DFT results

K$_4$NiPdS$_4$ in C2/m (-1.2% biaxial strain parallel to (001)) was studied in HSE, where its volume equals 23 Å³/atom. Sr3CuPtO6 in C2/c was studied in LDA, where its highest spin moment of any atom equals 0.000 μ_B. Within HSE06+D3, Si$_2$HCl$_5$ in P2$_1$/c is found to have a calculated density of 1.701 g/cm³, an average nearest-neighbour interatomic distance of 1.893 Å, a cell length a of 7.435 Å, a cell length b of 12.73 Å, a lattice constant c of 10.15 Å and a ∠(a, c) of the conventional cell of 107.7 deg. When unstrained B2O3 (P3121) is measured, the volume is 9.05 Å³/atom (diffraction). alpha-B2O3 in P3121 (+3% uniaxial strain along [0001]) was studied in r²SCAN, where its volume equals 9 Å³/atom. Within r²SCAN, Nb5Ag3 in Cmm2 is found to have a volume of 18 Å³/atom. ScYAl$_2$O$_6$ in P$\bar{3}$m1 was studied in GGA-PBEsol (remark: without LO-TO splitting), where its highest phonon wavenumber at q = 0 (without LO–TO splitting) equals 814 cm⁻¹. Within GGA-PBEsol, SbAsTe3 in P1 is found to have an energy relative to the P21/m ordering of -0.434 meV/atom. Within MACE-MPA-0+D3(BJ) (machine-learned potential), CdAl$_2$GeO$_6$ in P$\bar{3}$m1 is found to have a Voigt–Reuss–Hill shear modulus of 61.63 GPa, an aggregate Young's modulus Y (VRH) of 159.1 GPa, a C11 of 276.3 GPa, a C12 of 129.6 GPa, a C13 of 86.35 GPa and a C33 of 118.4 GPa. Within LDA, IrCu4Ag in P3m1 (+1% uniaxial strain along [11-20]) (remark: doubtful: the average over energy may be far from the value at the Fermi level itself, and can even change the other way) is found to have a near-Fermi-level density of states (DOS, window half-width ≈ 0.2 eV) of 0.497 states/eV per atom. Within HSE06+D3, C$_{14}$H$_{12}$N$_2$O$_4$ in P$\bar{1}$ (-1.6% biaxial strain parallel to (001)) is found to have an energy relative to the unstrained structure of 0.341 meV/atom and an avg. in-plane stress (+ = tension) of -0.248 GPa. Within SG4, BaAg$_2$Pd in Cmcm is found to have a volume of 24 Å³/atom. Within HISS, Nb$_4$Mo$_2$Si$_3$Ge in Amm2 is found to have a theoretical bandgap of 0.0 eV. Within PET-OMat-S (machine-learned potential), Cr4Mo3 in C2/m (+1.5% biaxial strain in the (001) plane) is found to have a volume of 14 Å³/atom. Within PET-MAD-S 1.6 (machine-learned potential), RbNaPo in P4/nmm is found to have a bulk modulus B$_0$ of 15 GPa. Experimentally, Xe (solid, Fm-3m) has a refractive index of 1.485 (at 589 nm, 80 K). Within rVV10, Xe in Fm$\bar{3}$m is found to have a strong-absorption edge at α = 10 × 10⁴ cm⁻¹ of 6.567 eV, a reflectivity at 589 nm of 6.841 %, a n(589 nm) of 1.708, an extinction coefficient at 589 nm of 0.000, a n(193 nm) of 2.190 and an extinction coefficient at 193 nm of 0.134. Within r²SCAN, Sc$_3$RhCo$_2$ in I4/mmm (under an applied pressure of 4.5 GPa) is found to have a net magnetization of 0.1 μB per atom. Within GGA-PBEsol, Co$_6$PtGe$_4$ in P3m1 (+3% biaxial strain parallel to (0001)) is found to have a net magnetization of 0.3 μB per atom. Ti$_{10}$Mn$_8$FeNi in I4/mmm was studied in MACE-MPA-0 (machine-learned potential), where its Voigt–Reuss–Hill shear modulus equals 70.08 GPa, its aggregate Young's modulus Y (VRH) equals 184.2 GPa, its C11 equals 254.7 GPa, its C12 equals 145.2 GPa, its C13 equals 96.94 GPa and its C33 equals 296.7 GPa. A freestanding sheet of Bi$_2$O$_2$ClBr (biaxial strain ε$_∥$ = +2%) was studied in HSE, where its ionization potential (IP) equals 8.2 eV. Within HSE, WSn2 in Fddd is found to have an E$_{form}$ of 0.2 eV atom⁻¹. Within LDA, TlCuSe in P6$_3$/mmc is found to have a volume of 22 Å³/atom. C$_5$H$_5$NTe$_3$ in P$\bar{1}$ was studied in optPBE-vdW, where its theoretical min. direct gap equals 0.472 eV. Experiment gives unstrained V5Ge3 (P63/mcm) a volume of 14.23 Å³/atom (diffraction). V$_5$Ge$_3$ in P6$_3$/mcm (+1.5% biaxial strain parallel to (0001)) was studied in GGA-PBEsol, where its volume equals 14 Å³/atom. CaAg2 in Imma (+1% biaxial strain in the (001) plane) was studied in r²SCAN, where its maximum first-shell bond length around calcium equals 4.042 Å and its ε$_{zz}$ (z normal to the (001) plane) equals -1.058 %.